With PBEsol, we obtain for B1 SrS a one-third of the trace of the high-frequency dielectric tensor of 4.866, a zero-frequency electronic refractive index (directional average) of 2.206 and a birefringence (ne − no) of 0.000. Experimentally, SrS (Fm-3m) has an electronic permittivity of 4.36 (rock-salt) and a refractive index of 2.107 (at 589 nm, 298 K).
Calculations on O1-NiO2 (space group P-3m1) with PBE+D3(BJ) (remark: doubtful) yield a one-third of the trace of the high-frequency dielectric tensor of 13.04.
With PBEsol, we obtain for cubic perovskite BaZrO3 (ε_[111] = +0.8%, uniaxial) a one-third of the trace of the high-frequency dielectric tensor of 4.918. In experiments on unstrained BaZrO3 (Pm-3m), the electronic permittivity is 4.
Calculations on KAlF4 (space group I-4m2) (sheared by +4.5% between the [100] and [001] axes) with r2SCAN+D4 yield a one-third of the trace of the high-frequency dielectric tensor of 1.770.
With PBE, we obtain for SnS2 (space group Fd-3m) (-0.5% isotropic strain within the (001) plane) (remark: doubtful) a one-third of the trace of the high-frequency dielectric tensor of 7.026. In the lab, unstrained SnS2 (P-3m1) shows an electronic permittivity of 5.7 (along c).
With PBEsol, we obtain for InAlS3 (space group P63/mmc) (ε_[11-20] = +0.5%, uniaxial) (remark: doubtful) a one-third of the trace of the high-frequency dielectric tensor of 7.659 and a zero-frequency electronic refractive index (directional average) of 2.768.
Calculations on cubic CdS (space group F-43m) (at 2 GPa) with PBE (remark: doubtful) yield a one-third of the trace of the high-frequency dielectric tensor of 6.176 and a zero-frequency electronic refractive index (directional average) of 2.485. Measurements on CdS (hawleyite, F-43m) at ambient pressure find a refractive index of 2.5 (at 589 nm). Measurements on CdS (zincblende, F-43m) at ambient pressure find an electronic permittivity of 5.27.
With PBEsol, we obtain for Ga2AlPAs2 (space group P3m1) (remark: doubtful) a one-third of the trace of the high-frequency dielectric tensor of 12.38.
With LDA, we obtain for YInN2 (space group P3m1) (remark: doubtful) a one-third of the trace of the high-frequency dielectric tensor of 7.885 and a zero-frequency electronic refractive index (directional average) of 2.808.
Calculations on YSc2InN4 (space group I-4m2) (+0.75% isotropic strain within the (001) plane) with r²SCAN (remark: doubtful) yield a one-third of the trace of the high-frequency dielectric tensor of 8.908 and a zero-frequency electronic refractive index (directional average) of 2.985.
With PBE, we obtain for 2H-AlN (under uniaxial strain of -2.4% in the [11-20] direction, other dimensions fixed) a one-third of the trace of the high-frequency dielectric tensor of 4.486. When unstrained AlN (P63mc) is measured, the electronic permittivity is 4.6.
With PBE, we obtain for Sc2AlN3 (space group P-3m1) a one-third of the trace of the high-frequency dielectric tensor of 9.284.
Calculations on zinc-blende BN (ε_[110] = +2.4%, uniaxial) with PBEsol yield a one-third of the trace of the high-frequency dielectric tensor of 4.662. Experiment gives unstrained BN (zincblende, F-43m) an electronic permittivity of 4.5.
With PBE+D3(BJ), we obtain for YPbPI2 (space group P-6m2) (remark: doubtful) a one-third of the trace of the high-frequency dielectric tensor of 7.067 and a zero-frequency electronic refractive index (directional average) of 2.658.
Calculations on LiH (space group Fm-3m) with PBEsol yield a one-third of the trace of the high-frequency dielectric tensor of 4.697. In the lab, it shows an electronic permittivity of 3.61.
With PBE, we obtain for CdHgZn2S4 (space group P3m1) (-1% isotropic strain within the (0001) plane) (remark: doubtful) a one-third of the trace of the high-frequency dielectric tensor of 7.208 and a zero-frequency electronic refractive index (directional average) of 2.685.
Calculations on MgSc2GeO6 (space group P21/c) (at 10 GPa) with r2SCAN+D3(BJ) yield a one-third of the trace of the high-frequency dielectric tensor of 4.216 and a zero-frequency electronic refractive index (directional average) of 2.053.
Calculations on LiCuS (space group F-43m) (at 4 GPa) with PBEsol (remark: doubtful) yield a one-third of the trace of the high-frequency dielectric tensor of 7.407.
With PBEsol, we obtain for PbSi3C4 (space group Amm2) (remark: doubtful) a one-third of the trace of the high-frequency dielectric tensor of 8.887.
Calculations on HfSiC2 (space group P63mc) (+1.6% isotropic strain within the (0001) plane) with r²SCAN yield a one-third of the trace of the high-frequency dielectric tensor of 10.60.
With PBEsol, we obtain for NaZnP (space group P4/nmm) (+3% uniaxial strain along [001], other dimensions held) (remark: doubtful) a one-third of the trace of the high-frequency dielectric tensor of 9.861.
With PBEsol, we obtain for InBN2 (space group R3m) (remark: doubtful) a one-third of the trace of the high-frequency dielectric tensor of 8.042 and a zero-frequency electronic refractive index (directional average) of 2.836.
With PBEsol, we obtain for cubic BSb a one-third of the trace of the high-frequency dielectric tensor of 11.31, a zero-frequency electronic refractive index (directional average) of 3.363 and a birefringence (ne − no) of 0.000.
Calculations on ordered GaP0.5As0.5 (space group P-4m2) with PBE (remark: doubtful) yield a one-third of the trace of the high-frequency dielectric tensor of 12.80 and a zero-frequency electronic refractive index (directional average) of 3.578.
With PBE+D3(BJ), we obtain for ordered W0.5Mo0.5Se2 (space group Pmma) (remark: doubtful) a one-third of the trace of the high-frequency dielectric tensor of 13.67 and a zero-frequency electronic refractive index (directional average) of 3.697.
With PBEsol, we obtain for H4NF (space group P63mc) (-0.5% isotropic strain within the (0001) plane) a one-third of the trace of the high-frequency dielectric tensor of 1.832, a zero-frequency electronic refractive index (directional average) of 1.354 and a birefringence (ne − no) of 0.002. When unstrained H4NF (solid, P63mc) is measured, the refractive index is 1.315 (at 589 nm).
Calculations on Sc2GaN3 (space group P-3m1) with PBEsol yield a one-third of the trace of the high-frequency dielectric tensor of 9.809.
Calculations on In5BP6 (space group Cm) with PBEsol (remark: doubtful) yield a one-third of the trace of the high-frequency dielectric tensor of 12.43.
Calculations on SrCaHf2O6 (space group Imm2) with LDA yield a one-third of the trace of the high-frequency dielectric tensor of 4.449 and a zero-frequency electronic refractive index (directional average) of 2.109.
Calculations on zinc-blende AlSb with LDA (remark: doubtful) yield a one-third of the trace of the high-frequency dielectric tensor of 12.48 and a zero-frequency electronic refractive index (directional average) of 3.533. In experiments on AlSb (F-43m), the electronic permittivity is 10.24 (cubic) and the refractive index is 3.2 (cubic, at 5000 nm).
With PBEsol, we obtain for Pb2ZrTiO6 (space group Amm2) a one-third of the trace of the high-frequency dielectric tensor of 6.511. In experiments on PbZr0.5Ti0.5O3 (perovskite, P4mm), the electronic permittivity is 5.64 (film, spectroscopic ellipsometry).
Calculations on ordered MoSe1.5Te0.5 (space group P3m1) (under biaxial strain of +2.4% in the (0001) plane, other dimensions fixed) with PBE+D3(BJ) (remark: doubtful) yield a one-third of the trace of the high-frequency dielectric tensor of 15.58 and a zero-frequency electronic refractive index (directional average) of 3.947.